Computed values

| Crystal | Space group | measured | Method | Remark | Result |
|---|---|---|---|---|---|
| HfTi<sub>2</sub>Mn | No. 216 | - | r²SCAN | - | largest atomic moment 3.39 μB; magnetisation 0.19 T; size of the spin polarisation at Fermi level 78 % |
| U<sub>3</sub>Co<sub>2</sub>Ge<sub>7</sub> | No. 65 | - | r²SCAN | - | largest atomic moment 2.40 μB; magnetisation 0.00 T; size of the spin polarisation at Fermi level 0.00 %; lead of parallel spins over the best other order -45 meV per magnetic atom |
| CdMnAl<sub>4</sub>Se<sub>8</sub> | No. 81 | - | r²SCAN | - | largest atomic moment 4.34 μB; magnetisation 0.00 T; lead of parallel spins over the best other order -3 meV per magnetic atom |
| Bi<sub>16</sub>Sc<sub>15</sub>MoO<sub>48</sub> | No. 146 | - | r²SCAN | the magnetic order is undecided | largest atomic moment 1.65 μB; magnetisation 0.03 T; lead of parallel spins over the best other order 0.0 meV per magnetic atom |
| FeZrF<sub>6</sub> | No. 2 | - | r2SCAN+U | - | largest atomic moment 3.48 μB; magnetisation 0.00 T; lead of parallel spins over the best other order -1 meV per magnetic atom |
| Cu<sub>8</sub>MnAl<sub>15</sub>O<sub>32</sub> | No. 12 | - | r2SCANh | the magnetic order is undecided | largest atomic moment 2.65 μB; magnetisation 0.09 T; lead of parallel spins over the best other order -3 meV per magnetic atom |
| Sr<sub>14</sub>Fe<sub>14</sub>O<sub>39</sub> | No. 1 | - | r2SCAN+U | the magnetic order is undecided | largest atomic moment 3.81 μB; magnetisation 0.22 T; size of the spin polarisation at Fermi level 43 %; lead of parallel spins over the best other order -40 meV per magnetic atom |
| Zr2CoNi6 | C2/m | - | r²SCAN | the magnetic order is undecided | largest atomic moment 1.48 μB; magnetisation 0.23 T; size of the spin polarisation at Fermi level 28 %; lead of parallel spins over the best other order 1 meV per magnetic atom |
| NiPt<sub>2</sub>Zn | No. 123 | - | r²SCAN | - | largest atomic moment 0.90 μB; magnetisation 0.26 T; size of the spin polarisation at Fermi level 38 %; lead of parallel spins over the best other order 6 meV per magnetic atom |
| NdCu2Mn5O12 | Immm, #71 | - | r²SCAN | 4f moments left out | largest atomic moment 3.37 μB; magnetisation 0.95 T; size of the spin polarisation at Fermi level 100 %; lead of parallel spins over the best other order 22 meV per magnetic atom |
| LiFeSi3O8 | P-1 | - | r2SCAN+U | - | largest atomic moment 3.81 μB; magnetisation 0.00 T; lead of parallel spins over the best other order -1 meV per magnetic atom |
| Co3Ru | P-6m2 | - | r²SCAN | - | largest atomic moment 1.94 μB; magnetisation 0.00 T; size of the spin polarisation at Fermi level 0.00 %; lead of parallel spins over the best other order -24 meV per magnetic atom |
| Sr<sub>23</sub>Ni<sub>24</sub>GaO<sub>72</sub> | No. 1 | - | GGA-PBEsol | the magnetic order is undecided | largest atomic moment 0.50 μB; magnetisation 0.01 T |
| Ba<sub>16</sub>Co<sub>15</sub>GaO<sub>48</sub> | No. 2 | - | r2SCAN+U | - | largest atomic moment 1.32 μB; magnetisation 0.04 T; lead of parallel spins over the best other order -3 meV per magnetic atom |
| CrTaO<sub>4</sub> | No. 65 | - | HSE | - | largest atomic moment 2.47 μB; magnetisation 0.00 T; lead of parallel spins over the best other order -5 meV per magnetic atom |
| La<sub>16</sub>MnCu<sub>15</sub>Sb<sub>32</sub> | No. 121 | - | r2SCAN+rVV10 | the magnetic order is undecided | largest atomic moment 3.98 μB; magnetisation 0.00 T; size of the spin polarisation at Fermi level 0.00 %; lead of parallel spins over the best other order -1 meV per magnetic atom |
| CsCoO2 | Cmce | ordered moment 2.628 μB (for Co, 300 K, neutron powder diffraction) | r2SCAN+U | - | largest atomic moment 2.70 μB; magnetisation 0.00 T; lead of parallel spins over the best other order -208 meV per magnetic atom |
| V5Si4 | Pnma | - | r²SCAN | the magnetic order is undecided | largest atomic moment 1.08 μB; magnetisation 0.14 T; size of the spin polarisation at Fermi level 26 % |
| MnAl<sub>2</sub> | No. 71 | - | r²SCAN | - | largest atomic moment 2.64 μB; magnetisation 0.00 T; size of the spin polarisation at Fermi level 0.00 %; lead of parallel spins over the best other order -72 meV per magnetic atom |
| Ba<sub>2</sub>Sr<sub>6</sub>Ag | No. 225 | - | r2SCAN+rVV10 | - | largest atomic moment 0.10 μB; magnetisation 0.01 T; size of the spin polarisation at Fermi level 3 % |
| CaVSi2O6 | C2/c | - | r2SCAN+U | - | largest atomic moment 2.23 μB; magnetisation 0.00 T; lead of parallel spins over the best other order -71 meV per magnetic atom |
| Bi<sub>8</sub>MnAl<sub>7</sub>(BO<sub>3</sub>)<sub>16</sub> | No. 5 | - | r²SCAN | the magnetic order is undecided | largest atomic moment 3.13 μB; magnetisation 0.04 T; lead of parallel spins over the best other order 0.0 meV per magnetic atom |
| Sc<sub>3</sub>CoGa<sub>3</sub> | No. 12 | - | r²SCAN | - | largest atomic moment 1.24 μB; magnetisation 0.00 T; size of the spin polarisation at Fermi level 0.00 %; lead of parallel spins over the best other order -30 meV per magnetic atom |
| RaRuO<sub>3</sub> | No. 221 | - | r²SCAN | - | largest atomic moment 1.31 μB; magnetisation 0.40 T; size of the spin polarisation at Fermi level 52 %; lead of parallel spins over the best other order 22 meV per magnetic atom |
| Pr<sub>2</sub>Zn<sub>2</sub>I | No. 187 | - | r²SCAN | 4f moments left out | largest atomic moment 0.15 μB; magnetisation 0.00 T; size of the spin polarisation at Fermi level 0.00 %; lead of parallel spins over the best other order -9 meV per magnetic atom |
| ZnSc<sub>3</sub>N<sub>2</sub> | No. 194 | - | r²SCAN | - | largest atomic moment 0.03 μB; magnetisation 0.02 T; size of the spin polarisation at Fermi level 26 % |
| Mn<sub>5</sub>Ni<sub>8</sub>Sn<sub>3</sub> | No. 166 | - | r²SCAN | - | largest atomic moment 3.82 μB; magnetisation 1.25 T; size of the spin polarisation at Fermi level 34 %; lead of parallel spins over the best other order 10 meV per magnetic atom |
| Mg8Hg3ReS12 | P1, #1 | - | r²SCAN | - | largest atomic moment 2.63 μB; magnetisation 0.00 T; lead of parallel spins over the best other order -16 meV per magnetic atom |
| Co<sub>3</sub>GaN | No. 221 | - | r²SCAN | - | largest atomic moment 1.05 μB; magnetisation 0.73 T; size of the spin polarisation at Fermi level 48 %; lead of parallel spins over the best other order 82 meV per magnetic atom |
| TiVO<sub>3</sub> | No. 148 | - | r²SCAN | - | largest atomic moment 1.86 μB; magnetisation 0.00 T; lead of parallel spins over the best other order -286 meV per magnetic atom |
| Sc<sub>3</sub>Zr | No. 221 | - | r²SCAN | the magnetic order is undecided | largest atomic moment 0.29 μB; magnetisation 0.00 T; size of the spin polarisation at Fermi level 0.00 %; lead of parallel spins over the best other order -1 meV per magnetic atom |
| BaPuO<sub>3</sub> | No. 221 | - | r²SCAN | - | largest atomic moment 3.60 μB; magnetisation 0.00 T; lead of parallel spins over the best other order -39 meV per magnetic atom |